DFT results

Compound, Space group, Case, Method, Remark, Result, measured
R8 Si, R-3, -, SCC-DFTB (tight binding), -, shear modulus (Hill average) 61.97 GPa; Young's modulus (Hill average) 154.1 GPa; energy relative to the Ia-3 structure 24.56 meV/atom; Poisson's ratio (Hill average) 0.243; Vickers hardness (empirical estimate) 9.357 GPa, "Si (Fd-3m): shear modulus 68.1 GPa (Voigt average of single-crystal constants), Young's modulus 160 GPa (298 K), Poisson's ratio 0.23 (substrate); Si (diamond, Fd-3m): Knoop hardness 1150 kgf/mm² (300 K)"
Ni2PtMn, Pmmm, -1% uniaxial strain along [001], DFT-PBE, -, "density of states within about 0.2 eV of the Fermi level 1.173 states/eV per atom; mean Fermi velocity 2.403 10⁵ m/s; spin polarisation near the Fermi level -19.07 %; largest spin moment on one atom 3.494 μB; energy relative to the unstrained cell 0.850 meV/atom; uniaxial stress, positive in tension -2.384 GPa", -
GeSiN2O, Cm, -1.5% biaxial strain in the (001) plane, PET-OMat-S (machine-learned potential), -, volume 12.9 Å³/atom, -
L11 CuPt, R-3m, -, SCAN, -, mean Fermi velocity 8.077 10⁵ m/s, -
CdSeMoO6, -, freestanding sheet, DFT (LDA), -, electron affinity 5.45 eV, -
NiPtRu2, P3m1, -, MS2, -, calculated band gap 0.00 eV, -
Ge2Sc2SeTe4, Cm, -, DFT-PBEsol, doubtful, mean electron effective mass 0.50 m_e, -
As3N5, Imm2, +2.4% biaxial strain in the (100) plane, SevenNet-0 (machine-learned potential), -, volume 12.6 Å³/atom, -
PdZrSi2, Pmn21, -, PET-OMat-S (machine-learned potential), -, shear modulus (Hill average) 52.92 GPa; Young's modulus (Hill average) 141.4 GPa; Poisson's ratio (Hill average) 0.336; longitudinal speed of sound in a polycrystal 5.681 km/s; transverse speed of sound in a polycrystal 2.825 km/s; elastic Debye temperature 375.4 K, -
stishovite (SiO2), P42/mnm, -, DFT-PBEsol, -, volume 7.9 Å³/atom, volume 7.79 Å³/atom (diffraction)
YLaO3, P3m1, -1.2% biaxial strain in the (0001) plane, TPSS, -, mean electron effective mass 1.05 m_e, -
Ga2S3, -, freestanding sheet, DFT (LDA), -, ionization energy 6.51 eV, -
rock salt TbSe, -, -, MACE-MPA-0 (machine-learned potential), -, volume 24.2 Å³/atom, volume 23.65 Å³/atom (diffraction)
RbBrF6, R-3, -, PBE0@PBE, -, calculated smallest direct gap 6.116 eV, -
Al2PAs, P3m1, "-3% uniaxial strain along [0001], other dimensions held", GW (G0W0@PBE), -, calculated smallest direct gap 2.621 eV, -
Ca2PH, P3m1, -, PET-OMat-S (machine-learned potential), -, volume 24.7 Å³/atom, -
Li2HCl, P4/mbm, -, DFT-PBE, -, volume 14.0 Å³/atom, -
GeBiSbTe4, C2/m, -, DFT-r2SCAN, doubtful: it includes the strain energy of another functional's geometry, formation energy 0.04 eV/atom, -
Ga2BP3, Imm2, -3% biaxial strain in the (001) plane, DFT-PBEsol, -, calculated smallest direct gap 0.983 eV, -
ZrN, P63/mmc, -1.5% biaxial strain in the (0001) plane, optB88-vdW, doubtful, mean Fermi velocity 4.719 10⁵ m/s, -
Zn3HgSeSTe2, Cm, -, DFT-PBE, -, transverse speed of sound in a polycrystal 1.891 km/s; elastic Debye temperature 209.4 K, -
HgCdSeTe, Pmm2, -, PET-OMAD-S (machine-learned potential), -, volume 31.4 Å³/atom, -
CrW2O9, Cmmm, -, PET-MAD-S 1.6 (machine-learned potential), without LO-TO splitting, highest zone-center phonon frequency 921 cm-1, -
TaNb5N6, C2/m, -, DFT-PBE, -, formation energy -1.08 eV/atom, -
double perovskite Pb2MgTeO6, Fm-3m, "+1.5% biaxial strain in the (001) plane, other dimensions held", B3LYP, "doubtful: the step to a band edge, which was taken from another method's bands, may not hold here", calculated band gap 4.29 eV, -
Ti2AlC MAX phase, P63/mmc, at 9 GPa, DFT-PBEsol, -, density of states within about 0.2 eV of the Fermi level 0.344 states/eV per atom, -
normal spinel TiMg2O4, Fd-3m, -, DFT-PBEsol, -, density 3.623 g/cm³; mean distance to the nearest neighbour 1.907 Å; lattice constant a 8.379 Å; mean distance from the Mg site to its 6 nearest neighbours 2.082 Å, "density 3520 kg/m³ (cubic), a = 8.445 Å (spinel, quenched from 1500 C)"
BaInP, I41md, at 1.5 GPa, DFT-PBEsol, -, lattice constant a 4.744 Å; lattice constant c 14.92 Å; density 5.601 g/cm³; mean distance to the nearest neighbour 2.805 Å; shortest distance from Ba to its first shell of neighbours 3.318 Å; longest distance from Ba to its first shell of neighbours 3.639 Å, -
Al4Se3S, R3m, -, PBEsol+D3, -, formation energy -0.75 eV/atom, -
InTe, Fm-3m, -, DFT (LDA), -, density of states within about 0.2 eV of the Fermi level 0.453 states/eV per atom, -
CoPdSi4, P4/mmm, +2.25% biaxial strain in the (001) plane, DFT-PBE, -, "density of states within about 0.2 eV of the Fermi level 0.228 states/eV per atom; energy relative to the unstrained cell 5.251 meV/atom; mean in-plane stress, positive in tension 2.405 GPa", -
SnGeSi2O8, Cmm2, -0.8% biaxial strain in the (100) plane, DFT-PBEsol, -, longest distance from Sn to its first shell of neighbours 2.011 Å; strain normal to the (100) plane 0.319 %, -